| crystal | symmetry | system | functional | remark | theoretical band gap [eV] | observed |
|---|---|---|---|---|---|---|
| Pd2NiAu | R-3m | (10-10) surface, 4.8 Å film | HISS | - | 0.00 | - |
| PoHgSe2 | C2/m | sheet, 1 layer | DFT (LDA) | - | 1.43 | - |
| BiAg2SbSe4 | Imma, #74 | (110) face, 8.6 Å slab | hybrid DFT (HSE06) | - | 0.73 | - |
| In2MnTeO8 | Cmmm | (100) surface, 9.9 Å film | hybrid DFT (HSE06) | doubtful: the gap is so narrow that the bands may be crossed or inverted | 0.14 | - |
| YInO3 | Pnma | - | hybrid DFT (HSE06) | - | 4.30 | YInO3 (P63cm): band gap = 3.8 eV (powder, diffuse reflectance edge) |
| Mo2Nb2CN3 | P2/m, #10 | (110) face, 5.1 Å slab | hybrid DFT (HSE06) | - | 0.00 | - |
| Ni4PdPt3 | P4mm, #99 | (110) face, 7.6 Å slab | hybrid DFT (HSE06) | - | 0.00 | - |
| Ag5Pt3 | P4/mmm, #123 | - | hybrid DFT (HSE06) | - | 0.00 | - |
| Zr3Au2Zn4 | C2/m | (001) surface, 21.0 Å film | DFT-PBEsol | - | 0.00 | - |
| Sn2Al2La3 | Immm, #71 | (010) face, 11.4 Å slab | hybrid DFT (HSE06) | - | 0.00 | - |
| Ni2AlSi2Ge | P21 | - | DFT (LDA) | - | 0.00 | - |
| Pd9WMg2 | P4/mmm, #123 | - | DFT (r2SCAN) | - | 0.00 | - |
| In5CP4 | I4/m, #87 | - | v2-sregTM | - | 0.00 | - |
| Ba4Zn2As2BiSb | Pm, #6 | - | r²SCANh | - | 1.07 | - |
| Pt3PdCo8Ni4 | P3m1, #156 | - | hybrid DFT (HSE06) | - | 0.00 | - |
| Sc3Sb2Te | - | film with its surfaces parallel to the (010) planes, thickness ≈ 12 Å, indexed as {110} in the underlying cubic cell, As substituted for the outermost Sb | HSE03 | - | 0.00 | - |